In the lab, HgSe (F-43m) shows a volume of 28.15 Å³/atom (diffraction). r²SCAN+rVV10 predicts that zinc-blende HgSe (F-43m) has a cell volume per atom of 29.3 Å^3/atom.

HISS gives Zn₂Cd₆SSe₇ (P3m1) a cell volume per atom of 26.6 Å^3/atom.

In the lab, CoCeGe3 (I4mm) shows a volume of 18.34 Å³/atom (diffraction). DFT (PBEsol) predicts that CoCeGe₃ (Fmm2) has a cell volume per atom of 17.4 Å^3/atom.

rVV10 predicts that TiZrHfTe₆ (P3m1) has a cell volume per atom of 30.2 Å^3/atom.

r²SCAN+rVV10 gives BaIrAsO6 (P312) a cell volume per atom of 14.3 Å^3/atom.

DFT (PBEsol) gives Sn₂Ni₅Ru (I4/mmm) a cell volume per atom of 13.0 Å^3/atom.

DFT (PBEsol) gives Co₂LaB₂ (I4/mmm) a cell volume per atom of 12.8 Å^3/atom.

DFT (r2SCAN) gives chalcopyrite copper aluminum ditelluride a cell volume per atom of 27.4 Å^3/atom.

DFT (r2SCAN) gives Li₃PS₃ (R3m) a cell volume per atom of 18.2 Å^3/atom.

In experiments on unstrained Cu2ZnSnS4 (I-4), the volume is 20.02 Å³/atom (293 K, diffraction). DFT (PBEsol) predicts that Cu2ZnSnS4 (P-42m) (-1.2% biaxial strain in the (001) plane) has a cell volume per atom of 19.2 Å^3/atom.

PET-OMAD-S (machine-learned potential) gives In₃NP₂ (Imm2) a cell volume per atom of 21.6 Å^3/atom.

DFT (PBEsol) predicts that stannite SnCdCu₂Te₄ has a cell volume per atom of 29.5 Å^3/atom.

MS-B86bl gives ZnAgAu₂ (P4/mmm) (at 8 GPa) a cell volume per atom of 15.5 Å^3/atom.

DFT (r2SCAN) gives Mg3NSb (Pm-3m) a cell volume per atom of 16.4 Å^3/atom.

rev-vdW-DF2 predicts that VSi (P2₁3) has a cell volume per atom of 13.3 Å^3/atom.

hybrid DFT (HSE06) gives YAsTe (P4/nmm) (at 3 GPa) a cell volume per atom of 23.9 Å^3/atom.

hybrid DFT (HSE06) predicts that Si₃Ge₂Sn (I4̄m2) has a cell volume per atom of 23.1 Å^3/atom.

r²SCAN+SOC gives AlB₃P₄ (R3m) a cell volume per atom of 13.7 Å^3/atom.

GFN1-xTB (tight binding) predicts that SnSi₅ (Imm2) has a cell volume per atom of 23.3 Å^3/atom.

r²SCAN+SOC gives Al₃Pt₂La (P6/mmm) a cell volume per atom of 18.5 Å^3/atom.

DFT (r2SCAN) predicts that Au₃Ti₂Mg (P4/mmm) has a cell volume per atom of 17.1 Å^3/atom.

Experimentally, unstrained LiH (Fm-3m) has a volume of 8.45 Å³/atom (diffraction). DFT-LDA predicts that LiH (lithium hydride) (R3m) (-3% biaxial strain in the (0001) plane) has a cell volume per atom of 7.2 Å^3/atom.

DFT (r2SCAN) gives GaIn₅Rh₄Ru₂ (I4mm) (+2% uniaxial strain along [110]) a cell volume per atom of 16.0 Å^3/atom.

PET-OMAD-S (machine-learned potential) gives Ta₂Si (ditantalum silicide) (I4/mcm) (-2.4% biaxial strain in the (110) plane) a cell volume per atom of 15.3 Å^3/atom.

r²SCAN+rVV10 predicts that MgHfN2 (I41/amd) has a cell volume per atom of 11.1 Å^3/atom.

r²SCAN+SOC gives Hg₃BeMg₂Te₆ (P3m1) a cell volume per atom of 32.7 Å^3/atom.

vdW-DF3-opt1 gives ordered ScSb₀.₂As₀.₈ (Immm) a cell volume per atom of 20.9 Å^3/atom.

r²SCAN+D3(BJ) gives PoCl (C2/m) (+0.75% biaxial strain in the (001) plane) a cell volume per atom of 31.3 Å^3/atom.

DFT (PBEsol) predicts that CsKMg2Sb2 (P4mm) has a cell volume per atom of 33.8 Å^3/atom.

optB88-vdW predicts that TlZnCsF₄ (I4mm) (+2% uniaxial strain along [001]) has a cell volume per atom of 18.5 Å^3/atom.

DFT (r2SCAN) predicts that TlRbS (P3m1) has a cell volume per atom of 34.5 Å^3/atom.

DFT (r2SCAN) predicts that PdZr₂Sb₃ (P4̄m2) (+3% biaxial strain in the (001) plane) has a cell volume per atom of 23.3 Å^3/atom.